Cd₅Ni₄Pd₂Zn in I4/mmm, no. 139 by r2SCAN+rVV10 => volume 15 Å3/atom
AlNi in Cmmm, no. 65 by EAM (force field) => volume 16 Å3/atom [lab value: AlNi (Pm-3m): volume 11.96 Å³/atom (diffraction)]
L21 Ru₂SnZr by r2SCAN => volume 17 Å3/atom
B1 aluminium nitride, -1% (110) biaxial strain by r2SCAN+rVV10 => volume 8 Å3/atom [lab value: unstrained AlN (P63mc): volume 10.43 Å³/atom (diffraction)]
Hf₂IrMn in I4/mmm, no. 139 by PBEsol => volume 16 Å3/atom
Al₆AsP₃Sb₂ in P3m1, no. 156 by PET-OMAD-S (machine-learned potential) => volume 23 Å3/atom
AsCuS₂Sc₂ in I4̄m2, no. 119 by r2SCAN => volume 23 Å3/atom
BiF₁₂MgSb in P1, no. 1 by PET-OMat-S+D3(BJ) (machine-learned potential) => volume 14 Å3/atom
Au₂Pd₂SbSn in R3m, no. 160 by SG4 => volume 20 Å3/atom
ScTe (scandium monotelluride) in P6₃/mmc, no. 194, at 3 GPa by PBEsol => volume 23 Å3/atom [lab value: ScTe (P63/mmc) at ambient pressure: volume 24.71 Å³/atom (293 K, diffraction)]
AgAsSc₂Se₂ in I4̄m2, no. 119 by MS0 => volume 28 Å3/atom
CPbSi₄ in Imm2, no. 44 by HSE06 => volume 19 Å3/atom